First-principles data

KH(001) [Fm-3m, #225], 5.6 Å thin film by HSE06 hybrid DFT (remark: doubtful: the cell, or its vacuum, may be too small for this result) → conduction band minimum below the vacuum level 0.76 eV
cubic CdF2(111), 15.8 Å thin film by r2SCAN meta-GGA → conduction band minimum below the vacuum level 4.69 eV; vs lab value: CdF2 (fluorite, Fm-3m): electron affinity 4 eV (single crystal, photoemission yield)
AlIn2PSb2(010) [Imm2, #44], 11.0 Å thin film by LAK → conduction band minimum below the vacuum level 4.01 eV
ordered In0.2Al0.8P0.4As0.6(11-20) [R3m, #160], 6.0 Å thin film by DFT (PBE) → conduction band minimum below the vacuum level 5.09 eV
ordered GaP0.8As0.2(11-20) [R3m, #160], 3.9 Å thin film by r2SCAN meta-GGA → conduction band minimum below the vacuum level 3.65 eV
ordered In0.5Al0.5N(11-20) [R3m, #160], 8.3 Å thin film by HSE06@PBE → conduction band minimum below the vacuum level 4.20 eV
ordered HgS0.5Se0.5(11-20) [P3m1, #156], 4.3 Å thin film by DFT (PBE) → conduction band minimum below the vacuum level 4.16 eV
YAgTe2 [P-421m], (100) surface, 6.9 Å film by HSE06@PBE → conduction band minimum below the vacuum level 3.72 eV
SnCdTl2Te4(100) [I-42m, #121], 13.0 Å thin film by PBE0@PBE → conduction band minimum below the vacuum level 4.08 eV
Ir2SbAsS2(001) [P21, #4], 11.8 Å thin film by DFT-LDA → conduction band minimum below the vacuum level 4.83 eV
ordered Ga0.5Al0.5N(100) [P-4m2, #115], 14.1 Å thin film by DFT (PBEsol) → conduction band minimum below the vacuum level 3.65 eV
altaite (PbTe), (110) facet, 9.1 Å thin film by DFT (PBEsol) → conduction band minimum below the vacuum level 3.94 eV; vs lab value: PbTe (Fm-3m): electron affinity 4.6 eV (photoemission)